Calculated properties

rhombohedral RbCeS2 (R-3m) by SevenNet-0+D3(BJ) (machine-learned potential) → cell volume per atom 28.7 Å^3/atom [measured: volume = 29.77 Å³/atom (293 K, diffraction)]
triclinic KGeTe3 (P-1) by PBEsol → formation energy -0.37 eV/atom
rhombohedral ordered Hf0.5Zr0.5As0.5P0.5 (R3m) by PET-OMat-S (machine-learned potential) → cell volume per atom 19.2 Å^3/atom
ZnO (I4/m), (110) surface, 11.6 Å film by WC → ionization potential (IP) 5.85 eV [measured: ZnO (P63mc): ionisation energy = 7.47 eV (valence band maximum relative to vacuum)]
Heusler Rh2CuSn, substitutional Ru on the Rh site, 1 in 16 by PBEsol → N(E) within ~0.4 eV of EF 0.580 states/eV per atom
Ru3Ir2NiAl2 (P4/mmm), (110) surface, 9.6 Å film by HSE06 → theoretical VBM–CBM gap 0.00 eV
Cd2HgTe3 (Pmn21), (100) surface, 9.2 Å film by HSE06 → theoretical VBM–CBM gap 1.81 eV
Ni2AuCuSn4 (P-3m1) by r2SCAN → N(E) within ~0.2 eV of EF 0.403 states/eV per atom
hexagonal Nb2RuAl3(10-10) slab (P63/mmc), 8.9 Å film by optB88-vdW (remark: doubtful: it includes the strain energy of another functional's geometry) → γ_surf 1.87 J/m^2
Ti2NbRu6Al3 (P-3m1), neutral Nb-on-Ru antisite (next to 4 Al, 3 Nb and 1 Ti), 36-atom cell, from the pure elements by OFR2 (remark: doubtful: it includes the strain energy of another functional's geometry) → E_f 1.59 eV
orthorhombic lanthanum(III) telluride (Fddd) by HSE06 → cell volume per atom 41.6 Å^3/atom
chalcopyrite zinc germanium arsenide by PBEsol → length of lattice vector a 5.661 Å, length of lattice vector c 11.20 Å, D_calc 5.327 g/cm³, avg. NN distance rNN 2.440 Å, mean interatomic distance between arsenic and its 4 nearest neighbouring atoms 2.442 Å [measured: a = 5.67 Å (chalcopyrite, X-ray diffraction), density = 5.29 g/cm³ (298 K, pycnometry)]